{"formula": "CZn2", "sg": "Fm-3m", "xc": "LDA (VWN)", "remark": "doubtful: the gap is so narrow that the bands may be crossed or inverted", "calculated smallest direct gap [eV]": 0.035}
{"formula": "zinc-blende AlP", "sg": "F-43m", "case": "-1.5% biaxial strain in the (001) plane", "expt.": "unstrained AlP (zincblende, F-43m): smallest direct gap = 3.63 eV (4 K, optical)", "xc": "TPSS", "calculated smallest direct gap [eV]": 3.566}
{"formula": "rhombohedral Al4C3", "case": "-0.5% (0001) biaxial strain", "xc": "GGA-PBEsol", "calculated smallest direct gap [eV]": 1.953}
{"formula": "Bi2CaMg2", "sg": "P-3m1", "xc": "GW (G0W0@PBE)", "calculated smallest direct gap [eV]": 1.108}
{"formula": "Al2GaN3", "sg": "I4/mmm", "expt.": "Al2GaN3 (alloy, P63mc): band gap = 4.87 eV (film, optical transmittance and reflectance)", "xc": "GGA-PBEsol", "calculated smallest direct gap [eV]": 3.420}
{"formula": "trigonal Mg3Sb2", "case": "at p = 2 GPa", "xc": "r2SCAN+rVV10", "calculated smallest direct gap [eV]": 1.673}
{"formula": "CoSnV", "sg": "F-43m", "case": "fixed NbCoSn cell", "xc": "DFT-LDA", "calculated smallest direct gap [eV]": 1.063}
{"formula": "BeTe", "sg": "F-43m", "case": "-1% uniaxial strain along [111]", "expt.": "unstrained BeTe (F-43m): smallest direct gap = 4.2 eV", "xc": "PBE+SOC", "calculated smallest direct gap [eV]": 3.208}
{"formula": "YScAlN3", "sg": "P3m1", "case": "-3% biaxial strain in the (0001) plane", "xc": "GGA-PBEsol", "remark": "doubtful: the gap is so narrow that the bands may be crossed or inverted", "calculated smallest direct gap [eV]": 1.275}
{"formula": "BN", "sg": "P-6m2", "case": "-3% (0001) biaxial strain", "expt.": "BN (hexagonal (h-BN), P63/mmc): smallest direct gap = 6.4 eV (film, 300 K, photocurrent spectroscopy)", "xc": "DFT-LDA", "calculated smallest direct gap [eV]": 4.606}
{"formula": "AlBPSb", "sg": "P3m1", "case": "at p = 9 GPa", "xc": "PBE0", "calculated smallest direct gap [eV]": 2.998}
{"formula": "delta-AlHO2", "sg": "Pmn21", "case": "+1.5% (001) biaxial strain", "xc": "GW (G0W0@PBE)", "calculated smallest direct gap [eV]": 8.484}